Simulation summary

| compound | space group | case | functional | computed minimum direct band gap [eV] | experiment |
|---|---|---|---|---|---|
| trigonal Sc2GaN3 | P-3m1, trigonal | +1.2% equibiaxial strain in (0001) | PBEsol0 | 3.902 | - |
| Na2TaNbO6 | P4/mmm | -1.5% biaxial strain in the (001) plane | PBE0@PBE | 4.653 | - |
| hexagonal boron nitride | P-6m2, hexagonal | - | GW (G₀W₀@PBEsol) | 6.108 | BN (hexagonal (h-BN), P63/mmc): smallest direct gap 6.4 eV (film, 300 K, photocurrent spectroscopy) |
| wurtzite gallium antimonide | - | - | r2SCAN | 0.459 | GaSb (P63mc): band gap 0.84 eV (nanostructure, monochromated valence EELS onset) |